Task: estimate the r2SCAN meta-GGA result for As substituting for Se (site 5 of 6) in Cd3Hg2ZnSe6 in Pm (1 in 12) (remark: doubtful: the moment doesn't fit the electron count, so bands are partly filled on this k-mesh).
Answer: calculated widest gap in the density of states around E$_F$ 0.238 eV and calculated HOMO-LUMO gap 0.000 eV

Q: What does DSH give for a substitutional potassium impurity at the cesium site in Cs2PdI2Cl4 in I4/mmm (site fraction 1/8)?
A: The calculated widest gap in the density of states around E$_F$ is 1.828 eV and the calculated HOMO-LUMO gap is 1.828 eV.

Task: estimate the HSE06 hybrid DFT result for a S substitutional on As (site 4 of 4) in Ga$_6$AlAs$_7$ in I$\bar{4}$m2 (1-in-14 replacement).
Answer: calculated widest gap in the density of states around E$_F$ 1.107 eV and calculated HOMO-LUMO gap 0.000 eV

Q: What does HSE06 hybrid DFT give for a neutral vacant Ag site (site 2 of 2) in BaAg$_2$SiSTe$_3$ in P1 (32 atoms per supercell)?
A: The calculated widest gap in the density of states around E$_F$ is 1.171 eV and the calculated HOMO-LUMO gap is 0.000 eV.

Q: What does DD-RSH-CAM give for K$_2$BaCd$_2$Te$_4$ in P$\bar{1}$?
A: The calculated widest gap in the density of states around E$_F$ is 2.572 eV and the calculated HOMO-LUMO gap is 2.572 eV.

Task: estimate the GW (G₀W₀@r²SCAN) result for B-ditantalum pentoxide in C2/c.
Answer: calculated widest gap in the density of states around E$_F$ 4.654 eV and calculated HOMO-LUMO gap 4.654 eV
Experimentally, Ta2O5 (phase not stated) has a band gap of 4.0 eV (approximate).

Q: What does mTASK give for neutral Ar in an interstitial position in calcium wolframate (CaWO$_4$) in P2/c (24 atoms per supercell)?
A: The calculated widest gap in the density of states around E$_F$ is 4.115 eV and the calculated HOMO-LUMO gap is 4.115 eV.

Task: estimate the r²SCAN0 result for a Bi substitutional on vanadium in mcbirneyite (copper(II) orthovanadate) (1-in-4 replacement) (remark: doubtful).
Answer: calculated widest gap in the density of states around E$_F$ 3.382 eV, calculated HOMO-LUMO gap 3.382 eV, total spin moment m$_s$ of the cell 4 Bohr magnetons and largest single-site spin moment (m$_{max}$) 0.791 Bohr magnetons
As measured, undoped Cu3V2O8 (P-1) has a band gap of 2.18 eV (powder, diffuse reflectance).